Calculated properties

Formula  Symmetry  System  measured  Functional  Remark  Result
ordered Mg0.2Cd0.2Zn0.6S(11-20) surface  R3m  5.8 Å thick film  -  revPBE+D3(BJ)  -  EA 2.92 eV
C54 TiSi2  Fddd  As substituting for Si, under +2.4% of biaxial strain in the (001) plane, 1 in 24  -  PBE  -  substitution energy E_sub -0.10 eV
YTaO4(100) surface  P2_1  15.3 Å thick film  -  PBEsol  -  EA 3.98 eV
ordered PbSe0.5S0.5  P4/mmm  -  -  B3PW91  doubtful: it includes the strain energy of another functional's geometry  energy of mixing ΔE_mix (reference states: PbSe and PbS, both in space group Fm-3m) 14.07 meV atom⁻¹
HfZrSe4  P21/m  sheet, 2 layers  -  PBE+D3(BJ)  -  ⟨d_NN⟩ 2.674 Å; thickness d from the bottommost to the topmost atom 9.262 Å; avg. interlayer spacing 6.074 Å
WP2  C2/m  -  a = 8.49, b = 3.162, c = 7.456 Å (alpha, monoclinic OsGe2-type, single crystal, single-crystal X-ray diffraction, on the paper's own axes)  r²SCAN  -  a-axis lattice constant 8.485 Å; lattice parameter b 3.189 Å; c lattice constant 7.474 Å
LiMgF3  Cmcm  -  -  PET-MAD-S 1.6 (machine-learned potential)  -  heat of formation -3.51 eV atom⁻¹
CaLaCd2  Fm-3m  -  -  PBEsol  -  mean density of states in a window of roughly ±0.4 eV centred on E_F 0.708 states/eV per atom
La2Al2I  P6_3/mmc  -  -  r²SCAN  -  mean density of states in a window of roughly ±0.4 eV centred on E_F 0.419 states/eV per atom
CoAu  P4/mmm  (110) surface, 5.9 Å film  -  PET-OMat-S (machine-learned potential)  -  surface energy per unit area 1.39 J m-2
CaC2(001) surface  I4/mmm  9.5 Å thick film  -  LDA  doubtful: it includes the strain energy of another functional's geometry  surface energy per unit area 0.93 J m-2
HfSiC2  P3m1  -  -  PBEsol  -  elastic-constant Debye temperature T_D 414.3 K
Ti2MoAl(110) surface  Fm-3m  4.4 Å thick film  -  PBE  -  mean density of states in a window of roughly ±0.2 eV centred on E_F 1.569 states/eV per atom
Ni3PtGeSi3  Pm  -  -  optB88-vdW  doubtful: it includes the strain energy of another functional's geometry  energy of mixing ΔE_mix (reference states: Ni4GeSi3 and Pt4GeSi3, both in space group Pm) -1.626 meV atom⁻¹
YNiPt4  Cmmm  -  -  PBEsol  -  average distance d_avg from Pt to the 6 nearest atoms 2.630 Å
Sn2Sb2SeTe4(010) surface  Cm  6.1 Å thick film  -  PBEsol  -  EA 3.75 eV
CoNiSi4(101) surface  P4/mmm  9.2 Å thick film  -  PBEsol  -  surface energy per unit area 1.52 J m-2
2H-WTe2  -  two-dimensional crystal, thickness of 3 layers  WTe2 (1T' monolayer, Pmn21): band gap 0.06 eV (monolayer, film, ARPES)  HSE06@PBE  -  calculated E_gap 1.36 eV
orthorhombic MnP  -  -  saturation moment per atom 0.645 μB (0 K)  MS2  -  magnetic moment 0.73 Bohr magnetons per atom
HfTe2  P-3m1  two-dimensional crystal, thickness of 4 layers  -  LDA  -  mean density of states in a window of roughly ±0.2 eV centred on E_F 0.297 states/eV per atom
HfZr2S5Se  P3m1  -  -  optB86b-vdW  -  calculated largest spacing between adjacent energy levels near the Fermi level 0.350 eV; calculated electronic gap between occupied and empty levels 0.350 eV
Pb  -  (0001) film, about 12 Å thick, with Na for the outermost Pb  -  PBE  doubtful  mean density of states in a window of roughly ±0.2 eV centred on E_F 0.570 states/eV per atom
InAlTe3  Cm  two-dimensional crystal, thickness of 2 layers  -  PBEsol+D3  -  mean density of states in a window of roughly ±0.2 eV centred on E_F 0.158 states/eV per atom
Sc2Co  I4/mcm  (101) surface, 8.4 Å film  -  PBE  -  mean density of states in a window of roughly ±0.2 eV centred on E_F 1.209 states/eV per atom